Sr2GaAl2Ge (space group Pmm2), V_Al^× defect (next to 2 Ga and 1 Ge), 24-atom cell, from the pure elements by MACE-MPA-0 (machine-learned potential) => defect formation enthalpy ΔH_f 1.11 eV
C(111) slab (space group Fd-3m), 8.2 Å film, hydrogen-capped by rSCAN => ionization energy 3.80 eV
Cr2Cl3Br3, sheet by RPBE+U => calculated energy band gap 2.13 eV
Ag3Sb (space group Pmmn), neutral Ag interstitial, 32-atom cell, Ag-rich by PET-OMat-S (machine-learned potential) => defect formation enthalpy ΔH_f 1.84 eV
In2ScAlN4 (space group Cm), (010) surface, 8.6 Å film by r2SCAN => calculated direct band gap 1.386 eV
Al2Ga2TeSeS2, 2D sheet by SCAN (remark: doubtful) => ionization energy 5.69 eV
3R-NbS2 (space group R3m), sheet, 4 layers by rev-vdW-DF2 => density of states within about 0.2 eV of the Fermi energy 0.853 states/eV per atom
Co3RuSi8 (space group Pm-3m) by GFN1-xTB (tight binding) => cell volume per atom 14.4 Å3/atom
WC-type NbN by PBEsol => cell volume per atom 10.6 Å3/atom [measured: volume 10.44 Å³/atom (diffraction)]
WSiC2 (space group P63mc), Si_C^× defect (next to 1 Si and 3 W), 32-atom cell, from the pure elements by PBE (remark: doubtful: it includes the strain energy of another functional's geometry) => defect formation enthalpy ΔH_f 1.46 eV
GeSi2 (space group P-3m1), As_Ge defect, 1 in 8 by PBEsol => unit cell dimension a 3.905 angstrom, lattice parameter c 9.507 angstrom, average distance from the impurity site to the 4 nearest atoms 2.459 angstrom, lattice volume change on a per-atom basis -0.331 %
Pb3SSeTe(11-20) slab (space group P3m1), 6.4 Å film by LDA => calculated energy band gap 0.41 eV
HfTiGe2Si2(110) slab (space group F222), 10.7 Å film by r2SCAN => density of states within about 0.2 eV of the Fermi energy 0.416 states/eV per atom
TaMoGeSi3 (space group P4mm), Zn_Si defect (next to 1 Ge, 4 Mo, 4 Si and 1 Ta), 8.33% Zn by LDA => unit cell dimension a 3.237 angstrom, lattice parameter c 8.091 angstrom, average distance from the impurity site to the 10 nearest atoms 2.651 angstrom, lattice volume change on a per-atom basis 0.581 %
ScZnInO4(11-20) slab (space group R3m), 8.6 Å film by SevenNet-l3i5+D3(BJ) (machine-learned potential) => γ_surf 1.26 J/m2
PtNiGeSi, (110) film, about 7 Å thick ({110} on the underlying tetragonal axes), with V for the outermost Ge by PBEsol => WF 4.85 eV
spinel ZnGa2O4 (space group Fd-3m), V_Ga^× defect, 28-atom cell by HSEsol => calculated largest eigenvalue gap in the neighborhood of the Fermi level 2.216 eV, calculated energy separation between the highest filled and lowest empty states 0.000 eV, total magnetic moment per cell 3 Bohr magnetons, maximum atom-resolved spin moment 0.433 Bohr magnetons
KNO3-III(11-20) slab, 5.5 Å film by PBE0@PBE => calculated direct band gap 6.344 eV
ScAlB10N12 (space group Imm2) by LDA (remark: doubtful: it includes the strain energy of another functional's geometry) => enthalpy of formation -1.48 eV/atom
1T-TiSSe, 2D sheet, 3 layers by rVV10 => average nearest-neighbor distance 2.486 angstrom, vertical distance between the top and bottom atoms 14.90 angstrom, average layer-to-layer distance 5.961 angstrom
sphalerite (ZnS), (110)-oriented surface, 11.4 Å film by LDA => ionization energy 6.06 eV [measured: ionisation energy 7.5 eV ((110) face, photoemission)]
Ge2STe (space group R3m), (11-20) surface, 8.0 Å film by PBEsol => EA 4.09 eV
PtTe (space group R-3m), Br substituting for Te, 1 in 14 by r²SCAN+D3(BJ) => unit cell dimension a 3.953 angstrom, lattice parameter c 20.17 angstrom, average distance from the impurity site to the 3 nearest atoms 2.639 angstrom, lattice volume change on a per-atom basis -0.165 %
Be5Pd (space group Cm), under -0.5% of biaxial strain in the (110) plane by PBE => density of states within about 0.4 eV of the Fermi energy 0.129 states/eV per atom